Calculated properties

1. Ir3Sn4 (C2/m), -3.6% uniaxial strain along [100], other dimensions held: DFT (LDA) near-Fermi-level density of states (DOS, window half-width ≈ 0.2 eV) 0.530 states/eV per atom
2. Au5Al (P4/mmm), (001) plane strained biaxially by +1.6%, remaining dimensions unchanged: SevenNet-l3i5 (machine-learned potential) E(ε) − E(0) 5.965 meV per atom, direction-averaged in-plane stress σip (positive for tension) 3.199 GPa
3. MgPb3Se2Te2 (Cmm2): DFT-r2SCAN density 6.955 g/cm3, average nearest-neighbour interatomic distance 2.831 Å, cell length a 8.906 Å, unit-cell edge length b 12.12 Å, lattice parameter c 4.687 Å, average distance from the Pb site to its 4 nearest neighbors 3.125 Å
4. MgLa2C2 (I4/mmm): DFT-HSE06 calculated VBM–CBM gap 0.00 eV
5. C20H14F4O4 (P-1), pressure: 1 GPa: rVV10 cell volume per atom 9.2 Å^3/atom; vs experiment: C20H14F4O4 (P-1) at ambient pressure: volume = 10.13 Å³/atom (203 K, diffraction)
6. Ba2CoAgN (P4/mmm): DFT-r2SCAN ΔEf -0.36 eV atom⁻¹
7. SbNO2F6 (Cmmm), pressure: 4 GPa: rev-vdW-DF2 (remark: doubtful: two programs disagree under rev-vdW-DF2) cell volume per atom 11.8 Å^3/atom
8. CrSbF6 (R-3): DFT-HSE06 (remark: doubtful: it relaxed to a cell whose proportions differ from the given one's by over 8%) maximum spin magnetic moment on a single atom 2.876 Bohr magnetons
9. MgSnPSb (I212121): DFT-PBEsol ΔEf -0.16 eV atom⁻¹
10. Sr2CoVO6 (Fm-3m): DFT-HSE06 ΔEf -2.45 eV atom⁻¹
11. SrPbSn2O6 (I-42m): DFT-r2SCAN calculated smallest valence-to-conduction band gap at the same k-point 2.636 eV
12. CsAuF6 (R-3): RS-DDH calculated VBM–CBM gap 7.31 eV
13. Ba2AgAuIn (Pmmm): DFT-PBEsol ΔEf -0.48 eV atom⁻¹
14. FeCo9Pt2 (P3m1), (11-20) biaxial strain, ε = +3%: AM05 near-Fermi-level density of states (DOS, window half-width ≈ 0.4 eV) 1.011 states/eV per atom, degree of spin polarisation around EF -61.39 %, maximum spin magnetic moment on a single atom 2.690 Bohr magnetons
15. CrV2CN2 (Fmmm), (001) biaxial strain, ε = +1%: DFT-PBEsol magnetization M 0.00 μ_B/atom
16. CaAl2Po4 (I422): DFT-r2SCAN CBM effective mass 0.26 m₀
17. AuHSe (P-1): rev-vdW-DF2 softest optical mode frequency at q = 0 (negative if unstable) 82.27 cm⁻¹
18. TiNb2AlC2 (P63/mmc): r2SCAN+SOC ΔEf -0.80 eV atom⁻¹
19. GdO2 (Fm-3m): DFT-HSE06 near-Fermi-level density of states (DOS, window half-width ≈ 0.2 eV) 0.606 states/eV per atom, degree of spin polarisation around EF 100 %, maximum spin magnetic moment on a single atom 6.939 Bohr magnetons, total energy with respect to the C2/m structure 442.9 meV per atom
20. Sc6MgZnO2 (Fm-3m), (110) biaxial strain, ε = +1.6%: HSEsol calculated VBM–CBM gap 0.00 eV
21. HfSnPtTe6 (P3m1), at 3 GPa: r2SCAN+D3(BJ) cell length a 3.999 Å, lattice parameter c 17.76 Å, density 8.490 g/cm3, average nearest-neighbour interatomic distance 2.815 Å, shortest bond length from Pt to its first coordination sphere 2.670 Å, d_max from Pt to its first coordination shell 2.677 Å
22. Ti2Co7 (Fmmm): DFT (LDA) (remark: doubtful: it includes the strain energy of another functional's geometry) ΔEf -0.22 eV atom⁻¹
23. CsPdC2N2Br (I4/mmm), pressure: 2 GPa: DFT-r2SCAN cell volume per atom 22.9 Å^3/atom
24. Sc6As4TeS (C2/m), uniaxial [001] strain of +2%: DFT-PBEsol near-Fermi-level density of states (DOS, window half-width ≈ 0.4 eV) 0.349 states/eV per atom, E(ε) − E(0) 3.242 meV per atom, uniaxial stress (tension positive) 2.565 GPa